Calculated properties

| formula | symmetry | case | functional | remark | result | measured |
|---|---|---|---|---|---|---|
| AsMnRb | P4/nmm, #129 | - | r²SCAN+rVV10 | - | modulus of rigidity (G) 18 GPa; Young's modulus (Y) 45 GPa | - |
| CoIr | R-3m, #166 | - | DFT-r2SCAN | - | density 16.29 g/cm^3; crystal binding energy relative to isolated atoms 5.88 eV atom⁻¹; D(EF) 1.068 per eV per atom | - |
| Mg3MoN4 | C2 | - | DFT-r2SCAN | - | formation energy per atom -0.89 eV atom⁻¹ | - |
| Be2Se3Zn | P61, #169 | - | r²SCAN+rVV10 | - | density 4.73 g/cm^3; signed distance to the hull of all other phases (positive above) 20 meV/atom; crystal binding energy relative to isolated atoms 3.81 eV atom⁻¹ | - |
| Hg3AsS4Cl | P63mc | (0001) surface | r²SCAN+rVV10 | may be polar | specific surface energy 0.26 J m⁻² | - |
| CoS2 | Pa-3, #205 | (2 0 1) surface plane | r²SCAN+rVV10 | - | vacuum work function 5.18 eV | - |
| C5Mo2Ta4 | R-3m, #166 | - | DFT-r2SCAN | - | formation energy per atom -0.52 eV atom⁻¹ | - |
| FeP5Si3 | P1, #1 | - | r²SCAN+rVV10 | - | signed distance to the hull of all other phases (positive above) 39 meV/atom | - |
| ordered MgSn0.5Ge0.5P2 | Pc, #7 | - | DFT-r2SCAN | - | density 3.20 g/cm^3; signed distance to the hull of all other phases (positive above) 7 meV/atom; crystal binding energy relative to isolated atoms 3.42 eV atom⁻¹ | - |
| ReN2 | Fd-3m | - | DFT-r2SCAN | - | mean atomic volume 24.6 A^3/atom | - |
| NiO5PSb | P21/c, #14 | - | r²SCAN+U+rVV10 | - | formation energy per atom -1.88 eV atom⁻¹ | - |
| BHf3 | P-3m1, #164 | - | DFT-r2SCAN | - | mean atomic volume 17.8 A^3/atom | - |
| Cs3BiTe3 | P213 | (201) surface | r²SCAN+rVV10 | - | specific surface energy 0.26 J m⁻² | - |
| Sr2ZnAsN | P21/m | - | DFT-r2SCAN | - | magnetization M 0.00 μ_B/atom | - |
| WP2Se7 | P1 | - | r²SCAN+rVV10 | - | density 4.99 g/cm^3; signed distance to the hull of all other phases (positive above) 41 meV/atom; crystal binding energy relative to isolated atoms 3.62 eV atom⁻¹ | - |
| AlBaO4Rh | P-1, #2 | - | DFT-r2SCAN | - | density 5.89 g/cm^3; signed distance to the hull of all other phases (positive above) 55 meV/atom; crystal binding energy relative to isolated atoms 5.60 eV atom⁻¹ | - |
| LiMnO2 | C2/c, #15 | - | r²SCAN+U | - | maximum local moment m_max 3.31 Bohr magnetons; magnetization 0.00 T; energy of the lowest non-ferromagnetic order relative to the ferromagnetic state -25 meV per magnetic atom | LiMnO2 (Pmmn): ordered moment = 3.69 μB (for Mn, at 11 K, by neutron diffraction, on a powder) |
| GeInN3Zn | P61, #169 | - | DFT-r2SCAN | - | magnetization M 0.00 μ_B/atom | - |
| FePdSb4 | P21212, #18 | - | DFT-r2SCAN | - | density 8.10 g/cm^3; signed distance to the hull of all other phases (positive above) 40 meV/atom; crystal binding energy relative to isolated atoms 3.30 eV atom⁻¹; D(EF) 0.25 per eV per atom | - |
| K3P11 | Pbcn | - | diffusion Monte Carlo on cohesion (with LDA's fixed nodes, against r²SCAN+rVV10) | - | cohesive energy correction ΔE_coh from diffusion quantum Monte Carlo -0.18 eV atom⁻¹ | - |
| P3Sr | C2/m, #12 | - | DFT-r2SCAN | - | density 3.36 g/cm^3; signed distance to the hull of all other phases (positive above) -30 meV/atom; D(EF) 0.01 per eV per atom | - |
| Be4NiO5 | Pmn21, #31 | - | r²SCAN+U | - | maximum local moment m_max 1.66 Bohr magnetons; magnetization 0.00 T; energy of the lowest non-ferromagnetic order relative to the ferromagnetic state -92 meV per magnetic atom | - |
| rock-salt MnO | Fm-3m, #225 | - | the RPA on the spins' coupling (on r²SCAN+U's orbitals) | - | RPA ferromagnetic stabilization energy -69 meV per magnetic atom | - |
| ordered TiTa0.5Nb3.5Te8 | P-6m2, #187 | - | r²SCAN+rVV10 | - | formation energy per atom -0.61 eV atom⁻¹ | - |
| IrO4Ti | P21/c, #14 | - | DFT-r2SCAN | - | formation energy per atom -2.12 eV atom⁻¹ | - |
| SbAs | P213 | - | DFT-r2SCAN | - | formation energy per atom 0.03 eV atom⁻¹ | - |
| delafossite AlCuO2 | R-3m, #166 | - | r²SCAN+rVV10 | - | mean atomic volume 9.8 A^3/atom | volume = 10.04 Å³/atom (diffraction) |
| Mg3NSb | P-3m1, #164 | - | DFT-r2SCAN | - | modulus of rigidity (G) 51 GPa; Young's modulus (Y) 125 GPa | - |
| O5Ti2Zr | C2/m, #12 | - | r²SCAN+U | - | density 4.52 g/cm^3; signed distance to the hull of all other phases (positive above) 82 meV/atom | - |
| MgNb | C2/m | - | DFT-r2SCAN | - | density 4.90 g/cm^3; signed distance to the hull of all other phases (positive above) 39 meV/atom; crystal binding energy relative to isolated atoms 4.03 eV atom⁻¹; D(EF) 0.82 per eV per atom | - |
| LaMnO3 | P63cm | - | r²SCAN+U | the magnetic order is undecided | magnetization M 0.00 μ_B/atom | - |
| CuMn2 | Fmmm, #69 | - | DFT-r2SCAN | - | mean atomic volume 13.4 A^3/atom | - |